Computed values

compound; space group; lab value; method; remark; result
C12H16I3KMnO15; P1; -; HSE06 hybrid DFT; -; "calculated minimum vertical gap between the valence and conduction bands 2.77 eV; calculated electronic band gap Eg with SOC included 2.55 eV"
triclinic C18H54B2P2Si4; P-1, triclinic; -; r2SCAN+rVV10; -; "energy above the hull (EAH) 65 meV per atom; atomisation energy per atom 4.01 eV per atom; density 1.11 g cm⁻³"
Ti6Fe5Ru; Immm; -; r2SCAN meta-GGA; -; "small-sphere absorption in water over the 400–700 nm range 6.5 μm²/μm³; small-sphere absorption in water over the 700–1350 nm range 2.4 μm²/μm³"
tetragonal Sr2CoO4; I4/mmm, tetragonal; -; r2SCAN+U; -; mean atomic volume 13.1 A^3/atom
CrP2; C2/m; -; r2SCAN meta-GGA; -; "Re(ε) at 633 nm 20; ε2 at 633 nm 12"
tetragonal Sr2TeF2; I4/mmm, tetragonal; -; r2SCAN meta-GGA; -; "B/G 1.90; longitudinal sound velocity vL 4.17 km/s; vt 2.32 km/s; Debye velocity 2.58 km/s; Debye temperature θD 271 K; amorphous limit of the lattice thermal conductivity 0.61 W/(m·K)"
orthorhombic CaNiAl; Pnma, orthorhombic; -; r2SCAN meta-GGA; -; "Re(ε) at 633 nm -5.0; ε2 at 633 nm 16"
orthorhombic BaCaCuF6; Imma, orthorhombic; -; r2SCAN shifted to the HSE06 gap; -; "n∞ 1.48; optical permittivity ε_opt 2.18; index of refraction at 589 nm 1.48; double refraction at long wavelengths 0.049; birefringence (λ = 589 nm) 0.051; Abbe's number 94"
MnPd8Al2; C2/m; -; r2SCAN meta-GGA; -; maximum local spin magnetic moment μ_spin within a sphere 4.15 μB
trigonal LaZrSbO6; P-31c, trigonal; -; r2SCAN meta-GGA; -; "effective mass of holes in the a–b plane 5.4 mₑ; m*h,∥c 6.8 mₑ"
Ni2Al; Pnma; -; r2SCAN meta-GGA; -; "interband part of Im ε(ω) at a photon energy of 3 eV 8.2; interband part of Im ε(ω) at a photon energy of 5 eV 11"
tetragonal MgPd8; I4/mmm, tetragonal; -; r2SCAN meta-GGA; -; N_4d(EF) of Pd in states/(eV·Pd atom) 1.42
cubic HfZrFeRu; F-43m, cubic; -; r2SCAN meta-GGA; -; mean atomic volume 16.5 A^3/atom
monoclinic Si2O3(OH)2; C2, monoclinic; Si2O3(OH)2 (phase not stated): formation enthalpy = -499.2 kcal/mol, or -2.4053 eV/atom (298 K); r2SCAN+rVV10; -; formation enthalpy -2.36 eV per atom
cubic Ba2FePdO6; Fm-3m, cubic; -; r2SCAN+U; -; "B/G 1.97; longitudinal sound velocity vL 6.13 km/s; vt 3.37 km/s; Debye velocity 3.76 km/s; Debye temperature θD 477 K; amorphous limit of the lattice thermal conductivity 1.3 W/(m·K)"
tetragonal Zr8C4O; P-4m2, tetragonal; -; r2SCAN meta-GGA; metallic, and in good metals electrons carry most of the heat; "B/G 1.58; longitudinal sound velocity vL 6.95 km/s; vt 4.07 km/s; Debye velocity 4.51 km/s; Debye temperature θD 535 K; amorphous limit of the lattice thermal conductivity 1.3 W/(m·K)"
MgIn3Ga; P-1; -; r2SCAN meta-GGA; -; "mean atoms-in-molecules (AIM) charge on Mg 1.47 e; mean atoms-in-molecules (AIM) charge on In -0.27 e; mean atoms-in-molecules (AIM) charge on Ga -0.67 e"
orthorhombic Na2CuAlP2; Ibam, orthorhombic; -; r2SCAN meta-GGA; -; "mean atoms-in-molecules (AIM) charge on Na 0.83 e; mean atoms-in-molecules (AIM) charge on Cu 0.16 e; mean atoms-in-molecules (AIM) charge on Al 2.17 e; mean atoms-in-molecules (AIM) charge on P -1.99 e"
orthorhombic Rb2PtTe2; Immm, orthorhombic; -; r2SCAN+rVV10; -; "effective electron mass in the a direction 0.28 mₑ; electron effective mass along [010] 0.40 mₑ; electron effective mass along c 7.4 mₑ"
tetragonal NaTlPdF6; P4_2nm, tetragonal; -; r2SCAN meta-GGA; -; "ab-plane effective electron mass 0.83 mₑ; electron effective mass along c 0.74 mₑ"
tetragonal SrEuNiO2Br2; I4mm, tetragonal; -; HSE06 hybrid DFT; -; "largest magnitude of the magnetisation integrated over one Eu-centred atomic sphere 6.79 μB; largest magnitude of the magnetisation integrated over one Ni-centred atomic sphere 1.64 μB"
La2B3Cl; P-6m2; -; r2SCAN meta-GGA; -; "mean atoms-in-molecules (AIM) charge on La 1.39 e; mean atoms-in-molecules (AIM) charge on B -0.63 e; mean atoms-in-molecules (AIM) charge on Cl -0.90 e"
rhombohedral KIn2PuCl6; R3, rhombohedral; -; r2SCAN+rVV10; -; "shortest Pu–Cl distance 2.71 Å; shortest K–Cl distance 3.01 Å; shortest In–Cl distance 3.04 Å"
orthorhombic SrV2O6 (strontium metavanadate); C222, orthorhombic; -; r2SCAN meta-GGA; -; density 3.65 g cm⁻³
monoclinic C3H8N4O2; P2_1/c, monoclinic; -; r2SCAN+rVV10; -; me* 7.80 mₑ
orthorhombic Zn2Ga10Sn; Fmmm, orthorhombic; -; r2SCAN meta-GGA; -; "Re(ε) at 633 nm -53; ε2 at 633 nm 23"
monoclinic V3Cl8; C2/m, monoclinic; -; r2SCAN+U+rVV10 shifted to the HSE06 gap; -; "calculated absorption onset energy minus bandgap 0.03 eV; E_onset (direct absorption, α = 10/μm) 1.10 eV; direct contribution to the absorption coefficient at 589 nm 0.00 per μm; ideal PCE at 0.5 μm absorber thickness (direct transitions only) 22.7 %"
tetradymite-type Sb2Te2Se; R-3m; band gap = 0.34 eV (296 K, optical transmission); HSE06 hybrid DFT; -; calculated bandgap energy 0.35 eV
Sc3Ag2Zn; P-3m1; -; r2SCAN meta-GGA; -; "ωp 4.21 eV; rms Fermi velocity ⟨v_F²⟩^(1/2) 4.48 ×10⁵ m/s; interconnect figure of merit ρλ 13.1 ×10⁻¹⁶ Ω m²; smallest principal plasma frequency 3.89 eV; Drude plasma energy (maximum over directions) 4.36 eV; ρλ product along the best axis 12.3 ×10⁻¹⁶ Ω m²"
Ba8AgBi5; I-4; -; r2SCAN+rVV10; -; "EFG Vzz (Ag) -0.61 ×10²¹ V/m²; asymmetry parameter η of the Ag EFG tensor 0.00"
hexagonal Sr3AsP2; P-62m, hexagonal; -; r2SCAN+rVV10; -; "mean atoms-in-molecules (AIM) charge on Sr 1.41 e; mean atoms-in-molecules (AIM) charge on As -1.39 e; mean atoms-in-molecules (AIM) charge on P -1.42 e"
Ca2Ni4As3P; P-4m2; -; r2SCAN meta-GGA; -; "reflectance at a wavelength of 450 nm 31 %; reflectance at a wavelength of 550 nm 44 %; reflectance at a wavelength of 633 nm 56 %; reflectance at a wavelength of 650 nm 58 %"